Computed values

CoFeReGe in F-43m / r²SCAN+rVV10 / magnetic moment: 0.98 μB/atom
Mn<sub>5</sub>Te<sub>4</sub> in I4/m, spins ferromagnetic / hybrid DFT (HSE06) / magnetic moment: 2.59 μB/atom
Cu<sub>3</sub>Ni<sub>6</sub>Ru<sub>4</sub>Co<sub>2</sub> in C2/m / hybrid DFT (HSE06) (remark: doubtful: the run may have ended in a false, metastable or unconverged electronic or spin state) / magnetic moment: 0.69 μB/atom
diiron phosphide (Fe<sub>2</sub>P) in I4/mcm / SCAN+rVV10 / magnetic moment: 1.01 μB/atom [measured: Fe2P (hexagonal, P-62m): saturation moment per atom 0.98 μB]
Mn7Pd9 in I4/mmm / BEEF-vdW (remark: not the ground state) / magnetic moment: 1.98 μB/atom
NiBaS<sub>2</sub>O<sub>8</sub> in R-3 / DFT (r2SCAN) / magnetic moment: 0.17 μB/atom
MoTi<sub>5</sub>CrN<sub>7</sub> in R3m / DFT-PBEsol / magnetic moment: 0.15 μB/atom
MnVO4 in Pmc21 / hybrid DFT (HSE06) / magnetic moment: 0.67 μB/atom
IrCr in P4/mmm, on the lattice of VIr / r²SCAN+SOC / magnetic moment: 1.18 μB/atom
AlRu<sub>3</sub>YSb in P-6m2 / HSEsol / magnetic moment: 0.20 μB/atom
CrIr3 in Pm-3m, +2.25% shear strain between [110] and [001] / DFT (r2SCAN) / magnetic moment: 0.33 μB/atom
GaCe in Pm-3m / r²SCAN+SOC / magnetic moment: 0.43 μB/atom
MoReSe4 in P-6m2 / PBEsol+SOC (remark: doubtful: the run may have ended in a false, metastable or unconverged electronic or spin state) / magnetic moment: 0.06 μB/atom
Fe<sub>12</sub>Si<sub>5</sub> in R32 / DFT (r2SCAN) / magnetic moment: 1.64 μB/atom
In<sub>2</sub>Co<sub>2</sub>Ir<sub>2</sub>FeMn in P-4m2, P-4m2 order with 67% unlike pairs / vdW-DF2 / magnetic moment: 1.14 μB/atom
ReMoS<sub>3</sub>Se in P3m1 / rev-vdW-DF2 / magnetic moment: 0.07 μB/atom
CeRbS<sub>2</sub> in R-3m, +2.25% shear strain between [11-20] and [0001] / mTASK / magnetic moment: 0.25 μB/atom
VSn<sub>3</sub>Se<sub>3</sub>Te<sub>5</sub> in P3m1 / rev-vdW-DF2 / magnetic moment: 0.13 μB/atom
CuGdF<sub>6</sub> in R-3m, on the lattice of LaCuF6 / MS-PBEl / magnetic moment: 1.12 μB/atom
L12 Pd<sub>3</sub>V, spins parallel / DFT-PBEsol / magnetic moment: 0.30 μB/atom
FeLu<sub>3</sub>O<sub>6</sub> in Cmc2<sub>1</sub> / DFT-PBEsol / magnetic moment: 0.50 μB/atom
CoMn<sub>7</sub> in R-3m / DFT-PBEsol / magnetic moment: 1.16 μB/atom
GaCoSrO<sub>6</sub> in P312, on the lattice of SrIrGaO6 / OFR2 / magnetic moment: 0.44 μB/atom
CrCl3 in Pm-3m / WC (remark: not the ground state) / magnetic moment: 0.75 μB/atom [measured: CrCl3 (rhombohedral low-temperature phase, R-3): saturation moment per atom 0.75 μB (in a saturating field, 2 K, magnetization)]